- monoclinic HfZrS2Se2 (#8): HSE06+D3 theoretical energy band gap 1.3 eV
- ReSSe (P-3m1): DFT-HSE06 theoretical energy band gap 0.0 eV; vs experimental value: ReSSe (alloy, P-1): optical gap 1.39 eV (exciton peak in optical absorption)
- trigonal Hg2Cd4SeTe5 (#156): r2SCAN+rVV10+SOC (remark: doubtful: the gap is so narrow that the bands may be crossed or inverted) theoretical energy band gap 0.1 eV
- beta-TeO3, -0.8% isotropic strain within the (10-10) plane: TPSS theoretical energy band gap 1.7 eV; vs experimental value: unstrained TeO3 (VF3-type rhombohedral (phase I, beta-TeO3), R-3c): band gap 3.25 eV (powder)
- MgCdSn2O6 (Pm): GW (G₀W₀@HSE06) theoretical energy band gap 3.6 eV
- monoclinic PNO (#9): SCAN+rVV10 theoretical energy band gap 5.7 eV
- VP4 (C2/m): HISS theoretical energy band gap 0.0 eV
- orthorhombic InGa2AlAs4 (#25): evGW0@r2SCAN theoretical energy band gap 1.5 eV
- Cd3SSe2 (Cm): TM theoretical energy band gap 0.8 eV
- monoclinic MgZn5S4Te2 (#8), with the lattice vectors of CdZn5S4Te2: DD-r2SCANH theoretical energy band gap 2.4 eV
- tetragonal LuSc2InN (#123): r2SCAN+D3(BJ)-ATM theoretical energy band gap 0.0 eV
- Ba3As2 (P-3m1): DFT-HSE06 theoretical energy band gap 0.9 eV
- Ir3Mg (Cmmm): LDA (VWN) theoretical energy band gap 0.0 eV
- rhombohedral SrCO3 (#160), +1% axial strain in the [1-100] direction: DFT-HSE06 theoretical energy band gap 6.3 eV
- Rb2HCl (P4/mmm): r2SCAN0 theoretical energy band gap 5.3 eV
- NiAs-type MgTe (#194), (0001) plane strained biaxially by +1.5%, remaining dimensions unchanged: DFT-HSE06 theoretical energy band gap 1.4 eV; vs experimental value: unstrained MgTe (F-43m): band gap 3.5 eV (quoted in the Experimental column of Table 1)
- trigonal WTiC2 (#157): MS0 theoretical energy band gap 0.0 eV
- AgZr6Al (P4/mmm): DFT-HSE06 theoretical energy band gap 0.0 eV
- monoclinic Cs2Rb2TlBr5 (#5): HSE12s theoretical energy band gap 4.7 eV
- trigonal CrTiAs2 (#164), with the lattice vectors of CrHfAs2: DFT (LDA) theoretical energy band gap 0.0 eV
- Pb3MgS2Se2 (R-3m): DFT-PBEsol (remark: doubtful: the gap is so narrow that the bands may be crossed or inverted) theoretical energy band gap 0.1 eV
- rhombohedral NaSr2CsCl6 (#146): DFT-HSE06 theoretical energy band gap 6.4 eV
- cubic TiNi2 (#227), +0.8% axial strain in the [001] direction: DFT (LDA) theoretical energy band gap 0.0 eV
- K2NaSb (F-43m): PBE0-1/3 theoretical energy band gap 2.4 eV
- orthorhombic Sr2HfTe4 (#55): DD-RSH-CAM theoretical energy band gap 1.2 eV
- cubic TiMnRhSi (#216): HISS theoretical energy band gap 1.6 eV
- MgMnCr4Se8 (F-43m): B3PW91 theoretical energy band gap 1.6 eV
- monoclinic BiSbGeO5 (#8), +2.4% axial strain in the [001] direction: DFT-r2SCAN theoretical energy band gap 2.7 eV
- Al4GaN5 (Immm), -3.6% biaxial strain in the (001) plane, other dimensions held: DFT-HSE06 theoretical energy band gap 4.8 eV
- hexagonal KLiTe (#187): DFT-HSE06 theoretical energy band gap 2.9 eV
- orthorhombic Ga3Al2P3Sb2 (#44), (001) plane strained biaxially by -3%, remaining dimensions unchanged: DFT-PBEsol (remark: doubtful: the gap is so narrow that the bands may be crossed or inverted) theoretical energy band gap 0.0 eV
- Al2AsSb (R3m), +3% uniaxial strain along [0001]: TPSSh theoretical energy band gap 1.1 eV